{"formula": "FrRbMnF6", "sg": "F-43m", "case": "(110) surface, 6.3 Å film", "xc": "PBEsol", "maximum local spin moment [μB]": 2.479}
{"formula": "wurtz-stannite AgCd₂GaS₄", "case": "substitutional Bi on the S site (site 3 of 3), substituted fraction x = 1/16", "xc": "HSE06", "remark": "doubtful: differences from other cells or methods may come from unequal k-meshes, smearings or other settings", "maximum local spin moment [μB]": 0.264}
{"formula": "K2NiO2", "sg": "I4/mmm", "case": "(110) surface, 8.3 Å film", "xc": "r2SCAN", "maximum local spin moment [μB]": 1.331}
{"formula": "Fe₂MnSnN", "sg": "P4/mmm, #123", "xc": "PBEsol", "remark": "doubtful: a reported test of magnetic order or of stability may not show what is said of it", "maximum local spin moment [μB]": 1.598}
{"formula": "PbCuF₄", "sg": "C2/m, #12", "case": "(010) surface plane, film 11.5 angstroms in thickness", "xc": "r2SCAN", "maximum local spin moment [μB]": 0.756}
{"formula": "FeOBr", "sg": "P2/c", "xc": "SOGGA", "maximum local spin moment [μB]": 3.632}
{"formula": "FeAlO4", "sg": "I41md", "xc": "r2SCAN", "remark": "not the ground state", "maximum local spin moment [μB]": 2.220}
{"formula": "Ca5P3H", "sg": "P63/mcm", "case": "neutral Ca interstitial, 36-atom cell", "xc": "BLYP", "maximum local spin moment [μB]": 0.000}
{"formula": "wurtzite-derived Mg₂PN₃", "case": "substitutional Y on the Mg site, substituted fraction x = 1/16", "xc": "HSE06", "remark": "doubtful: differences from other cells or methods may come from unequal k-meshes, smearings or other settings", "maximum local spin moment [μB]": 0.233}
{"formula": "Rb₂ReBr₆", "sg": "Fm3̄m, #225", "case": "(111) surface plane, film 12.1 angstroms in thickness", "xc": "optPBE-vdW", "remark": "not the ground state", "maximum local spin moment [μB]": 2.345}
{"formula": "Cs₄IrS₄", "sg": "C2/m, #12", "xc": "PBEsol", "remark": "not the ground state", "maximum local spin moment [μB]": 1.225}
{"formula": "Cs₂RuCl₅Br", "sg": "I4mm, #107", "xc": "HSE06", "maximum local spin moment [μB]": 1.650}
{"formula": "Gd₂Si₂O₇", "sg": "P2₁/c, #14", "case": "(010) surface plane, film 11.0 angstroms in thickness", "xc": "HISS", "maximum local spin moment [μB]": 6.923}
{"formula": "Mg2CdHgTe4", "sg": "Amm2", "case": "Bi substituting for Te (next to 1 Cd, 1 Hg and 2 Mg), 1 in 16", "xc": "HLE16", "maximum local spin moment [μB]": 0.405}
{"formula": "CoFCl", "sg": "P2₁/m, #11", "case": "2D sheet, 2-layer-thick film", "xc": "LDA", "maximum local spin moment [μB]": 2.498}
{"formula": "Ag₂Cr₂SnS₆", "sg": "C2/m, #12", "case": "(110) surface plane, film 10.3 angstroms in thickness", "xc": "r2SCAN", "maximum local spin moment [μB]": 3.014}
{"formula": "double perovskite Ca₂CoTeO₆", "xc": "r²SCAN-L", "maximum local spin moment [μB]": 2.626, "experimental value": "ordered moment = 2.37 μB (for Co, 2.2 K, neutron powder diffraction)"}
{"formula": "BaNiF₄", "sg": "Cmc2₁, #36", "xc": "r2SCAN", "maximum local spin moment [μB]": 1.770, "experimental value": "ordered moment = 2 μB (for Ni, approximate; moments along b axis)"}
{"formula": "VNCl₄", "sg": "P1̄, #2", "case": "substitutional O on the N site, substituted fraction x = 1/6", "xc": "r²SCAN+D3(BJ)", "remark": "doubtful: differences from other cells or methods may come from unequal k-meshes, smearings or other settings", "maximum local spin moment [μB]": 0.841}
{"formula": "RuCo2NiAl4", "sg": "C2", "case": "Mn substituting for Ru, 1 in 4", "xc": "r2SCAN", "maximum local spin moment [μB]": 3.211}
{"formula": "Ba₃Cr₂S₆", "sg": "R3̄c, #167", "xc": "PBEsol", "remark": "not the ground state", "maximum local spin moment [μB]": 2.791}
{"formula": "Nd₂CN₂O₂", "sg": "P3̄m1, #164", "case": "(101̄1) surface plane, film 6.2 angstroms in thickness", "xc": "PBEsol", "maximum local spin moment [μB]": 2.837}
{"formula": "2H β-CuCNS", "case": "substitutional Sn on the S site, substituted fraction x = 1/8", "xc": "PBEsol", "maximum local spin moment [μB]": 0.009}
{"formula": "Ti₂FeRh₅B₂", "sg": "P4/mbm, #127", "case": "neutral Ti vacancy, supercell of 40 atoms", "xc": "r2SCAN", "maximum local spin moment [μB]": 3.452}
{"formula": "Fe₆Co₅Ni", "sg": "P3̄m1, #164", "case": "(101̄0) surface plane, film 3.4 angstroms in thickness", "xc": "PBEsol+SOC", "maximum local spin moment [μB]": 2.903, "maximum absolute local orbital moment [μB]": 0.079}
{"formula": "BaIrPtO6", "sg": "P312", "case": "(11-20) surface, 10.6 Å film", "xc": "optB88-vdW", "maximum local spin moment [μB]": 0.722}
{"formula": "Ruddlesden-Popper Ba2ZrO4", "sg": "I4/mmm", "case": "W substituting for Zr, 1 in 5", "xc": "r²SCAN+D3(BJ)", "remark": "doubtful: differences from other cells or methods may come from unequal k-meshes, smearings or other settings", "maximum local spin moment [μB]": 0.923}
{"formula": "VNb₄O₁₂", "sg": "P1, #1", "xc": "PBEsol", "maximum local spin moment [μB]": 0.710}
{"formula": "V₂MnBr₆", "sg": "C2/m, #12", "xc": "rVV10", "remark": "not the ground state", "maximum local spin moment [μB]": 4.536}
{"formula": "CuMoO₄-III", "xc": "PBEsol+U", "remark": "not the ground state", "maximum local spin moment [μB]": 0.709}
{"formula": "CrGaF₄", "sg": "C2/c, #15", "xc": "r2SCAN", "maximum local spin moment [μB]": 2.553}
{"formula": "Ag₃CuF₈", "sg": "R3̄m, #166", "xc": "r²SCAN+rVV10", "maximum local spin moment [μB]": 1.084}